As measured, Ba0.5Sr0.5TiO3 (alloy, Pm-3m) has a smallest direct gap of 3.96 eV (film, optical transmittance).
Task: estimate the GW (G₀W₀@PBE) result for ordered Ba0.5Sr0.5TiO3 (P4/mmm).
Answer: computed smallest direct gap 3.346 eV

Task: estimate the PBE result for Ti2VCN2 (P3m1).
Answer: energy of formation -1.28 eV per atom

Task: estimate the PBEsol result for ZrS2 (P21/c).
Answer: shortest distance from Zr to another atom 2.476 Å

Experiment gives MgSiN2 (wurtzite-derived orthorhombic, Pna21) at ambient pressure a highest zone-centre phonon of 1026 cm⁻¹ (powder, Raman).
Task: estimate the SevenNet-0+D3(BJ) (machine-learned potential) result for MgSiN2 (P3m1) (at 12 GPa) (remark: without LO-TO splitting).
Answer: top optical phonon 1137 cm⁻¹

Task: estimate the PBEsol result for ordered CdS0.5Se0.5 (P3m1) (-1% biaxial strain in the (0001) plane).
Answer: lattice constant a 4.173 Å, lattice constant c 20.85 Å, density 5.322 g/cm³, mean distance to the nearest neighbour 2.560 Å, shortest distance from Cd to its first shell of neighbours 2.519 Å and longest distance from Cd to its first shell of neighbours 2.633 Å

Task: estimate the SevenNet-0 (machine-learned potential) result for ordered Zn0.5Hg0.5Se0.25Te0.75 (Pmm2).
Answer: volume 31.5 Å³ per atom

In the lab, SrTiO3 (Pm-3m) shows a highest zone-centre phonon of 546 cm⁻¹ (cubic perovskite, earlier experimental reports).
Q: What does RPBE give for cubic SrTiO3 (Pm-3m) (remark: without LO-TO splitting)?
A: The top optical phonon is 494 cm⁻¹.

Task: estimate the r2SCAN result for Al3NAs2 (I-4m2).
Answer: computed band gap 0.66 eV

Task: estimate the PBE result for GeSi5C5Sn (R3) (+2% biaxial strain in the (0001) plane, other dimensions held).
Answer: hole mass (harmonic mean over directions) 0.606 m_e, energy relative to the unstrained cell 13.37 meV/atom and mean in-plane stress, positive in tension 8.029 GPa

Q: What does PBEsol give for Ta2Nb3N5 (P-6m2)?
A: The density of states within about 0.2 eV of the Fermi level is 0.078 states/eV per atom.

Task: estimate the SevenNet-0 (machine-learned potential) result for NbMo3 (P-1).
Answer: transverse speed of sound in a polycrystal 2.029 km/s and elastic Debye temperature 269.4 K

Experimentally, unstrained MnSe (NaCl type, Fm-3m) has a band gap of 2.5 eV.
Task: estimate the PBE0 result for NiAs-type MnSe (P63/mmc) (-1% biaxial strain in the (0001) plane) (remark: doubtful: the step to a band edge, which was taken from another method's bands, may not hold here).
Answer: computed band gap 2.41 eV

Task: estimate the PBEsol result for TlYTe2 (I4/mcm).
Answer: mean electron mass 0.25 electron masses

Task: estimate the PBE0@PBE result for ordered Cd0.5Mg0.5Se (P3m1).
Answer: computed band gap 2.83 eV

Q: What does rev-vdW-DF2 give for ordered CuSn0.5Ge0.5O2 (Cm)?
A: The lattice constant a is 5.442 Å, the lattice constant b is 5.425 Å, the lattice constant c is 8.324 Å, the density is 5.168 g/cm³, the mean distance to the nearest neighbour is 1.989 Å and the β of the conventional cell is 90.30 °.

Q: What does LDA give for ordered Sn0.25Ge0.75Se0.75Te0.25 (Pm) (+0.75% uniaxial strain along [010])?
A: The mean electron mass is 0.23 electron masses.